Simulation summary

crystal; symmetry; case; functional; remark; result; experiment
Bi₃SbTe₆; Pm; -; r2SCAN+D3(BJ); -; m_h* (harmonic average over directions) 0.155 m_e; -
Ge₂Sb₂Se₅; P-3m1; 2D form, 1L nanosheet; r2SCAN+rVV10; -; cleavage energy 0.31 J/m^2; -
Mo4GaS8; F-43m; (001) surface, 14.5 Å film; r2SCAN+D3(BJ)-ATM; doubtful: it includes the strain energy of another functional's geometry; surface energy per unit area 0.60 J/m^2; -
CaF2-type NiSi₂; -; (110) surface plane, 5.8 Å thin film; revPBE; doubtful: it includes the strain energy of another functional's geometry; surface energy per unit area 1.21 J/m^2; -
MoS₂; -; substitutional Re on the Mo site in a sheet, x_Re = 14.3%; DFT-PBEsol; -; "thickness excluding van der Waals radii 3.122 Å; average distance from the dopant site to its 6 nearest neighbors 2.372 Å; relative change in area per atom 0.174 %"; -
Ga₂AlP₃; P3m1; (11-20) surface plane, 5.8 Å thin film; DFT-PBE; doubtful: it includes the strain energy of another functional's geometry; surface energy per unit area 0.85 J/m^2; -
CuAl₃; C2/m; (010) surface plane, 8.4 Å thin film; DFT-PBE; doubtful: it includes the strain energy of another functional's geometry; surface energy per unit area 0.94 J/m^2; -
YNbO₄; P2/c; (001) surface plane, 5.3 Å thin film; DFT (LDA); -; IP 7.58 eV; -
Co₂GeSi; C2/m; (100) surface plane, 17.3 Å thin film; DFT-PBEsol; doubtful: it includes the strain energy of another functional's geometry; surface energy per unit area 2.03 J/m^2; -
InGa₂AlSb₃As; Cm; -; DFT (LDA); -; volume 27.7 Å^3/atom; -
PdZn; R-3m; (11-20) surface plane, 7.1 Å thin film; SevenNet-l3i5 (machine-learned potential); -; surface energy per unit area 1.47 J/m^2; -
Si4GeSn3; Cm; Bi substituting for Ge, 1 in 4; DFT-PBE; -; ΔE_sub 0.88 eV; -
MgZnSSe; P3m1; (11-20) surface, 6.1 Å film; PBEsol+D3(BJ); -; electron affinity χ 3.49 eV; -
Sb₂Te₃; Pnma; -; PBE+D3; -; volume 34.3 Å^3/atom; Sb2Te3 (R-3m): volume 31.24 Å³/atom (diffraction)
Sc₂In₂AlGaN₆; Pmm2; substitutional Hg on the In site (site 2 of 2), on 1 of 4 sublattice sites; DFT-PBE; -; ΔE_sub 3.21 eV; -
B2 TiOs; Pm-3m; (110) surface, 13.0 Å film; DFT-PBE; -; vacuum work function 4.64 eV; -
CoNiIrSi₆; Imm2; -; PET-OMat-S (machine-learned potential); -; formation energy per atom -0.44 eV per atom; -
pre-perovskite PbTiO₃; I4/m; substitutional vanadium on the Ti site, x_V = 12.5%; DFT-PBE; -; net magnetic moment of the simulation cell (spin only) 1 Bohr magnetons; -
VCrP₂Se₈; C2; 2D form, thickness of 2 layers; rVV10; -; vacuum work function 5.16 eV; -
In₃Sb₃SeTe₅S₃; Cm; -; PBE+D3(BJ); -; In₃Sb₃SeTe₈–In₃Sb₃SeS₈ mixing energy (Cm endmembers as reference) 22.03 meV atom⁻¹; -
TlGaTe₂; I4/mcm; (101) surface plane, 10.5 Å thin film; DFT-PBE; -; electron affinity χ 4.11 eV; -
CeAsS; P4/nmm; -; DFT-PBE; -; "N(E) within ~0.2 eV of E_F 1.860 states/eV per atom; spin polarization near the Fermi level 82.78 %; maximum spin magnetic moment on a single atom 0.587 Bohr magnetons"; -
Mo₂SeTe₃; Pmn2₁; 2D form, 1L nanosheet; vdW-DF-cx; doubtful; electron affinity χ 3.79 eV; -
Lu₃YO₆; Pm; -; DFT-PBEsol; -; average bond length from Lu to its 7 closest atoms 2.316 Å; -
MoSTe; R3m; 2D form, thickness of 2 layers; DFT (LDA); doubtful; IP 3.67 eV; -
Ta₂Si; I4/mcm; (101) surface plane, 5.8 Å thin film; PET-OMat-S (machine-learned potential); -; surface energy per unit area 2.52 J/m^2; -
Pb5S4Te; C2/m; (110) surface, 8.2 Å film; DFT (LDA); -; electron affinity χ 3.87 eV; -
InGa2P3; I-4m2; -; HSE06@PBE; -; calculated direct band gap 2.023 eV; -
InGaP₂; Pmn2₁; (110) surface plane, 3.6 Å thin film; DFT-PBEsol; -; "nearest-neighbor distance averaged over all atoms 2.316 Å; film thickness t from the outermost nuclear positions 3.334 Å; shortest interatomic distance 2.200 Å"; -
ZrTiO₄; Pmma; (100) surface plane, 5.8 Å thin film; DFT-PBE; -; electron affinity χ 4.08 eV; -
TiCrBr2Cl4; -; sheet; DFT-PBEsol; -; net magnetization 0.50 μB per atom; -
HfZrMo₄; F-43m; -; DFT-PBEsol; -; N(E) within ~0.4 eV of E_F 0.600 states/eV per atom; -